CrH<sub>2</sub>O<sub>6</sub>Pu [P-1, no. 2] / DFT-r2SCAN / average electron effective mass: 2.70 m0
BaKO<sub>4</sub>V [Pnma, no. 62] / DFT-r2SCAN / average electron effective mass: 15.00 m0
Cs2Rb2RhO4 [C2/m] / DFT-r2SCAN / average electron effective mass: 7.20 m0
cubic trizinc dinitride / DFT-r2SCAN / average electron effective mass: 0.04 m0; vs measured: Zn3N2 (Ia-3): electron mass 0.08 m_e (film)
BaO<sub>8</sub>P<sub>2</sub>Pt [C2/m, no. 12] / DFT-r2SCAN / average electron effective mass: 1.90 m0
I<sub>8</sub>Na<sub>6</sub>Sr [Fm-3m, no. 225] / r2SCAN+rVV10 / average electron effective mass: 0.29 m0
C<sub>9</sub>H<sub>16</sub>N<sub>2</sub>O<sub>7</sub>S [P2<sub>1</sub>, no. 4] / r2SCAN+rVV10 / average electron effective mass: 9.40 m0
C<sub>16</sub>H<sub>20</sub>S<sub>2</sub> [C222<sub>1</sub>, no. 20] / r2SCAN+rVV10 / average electron effective mass: 3.40 m0
AuBr<sub>2</sub>Se<sub>6</sub> [P-1, no. 2] / r2SCAN+rVV10 / average electron effective mass: 2.70 m0
MnNa<sub>6</sub>Se<sub>4</sub> [P6<sub>3</sub>mc, no. 186] / r2SCAN+rVV10 / average electron effective mass: 0.29 m0
CsAuO [I4/mmm] / r2SCAN+rVV10 / average electron effective mass: 0.32 m0
C<sub>12</sub>H<sub>11</sub>IN<sub>2</sub>S [Cc, no. 9] / r2SCAN+rVV10 / average electron effective mass: 6.40 m0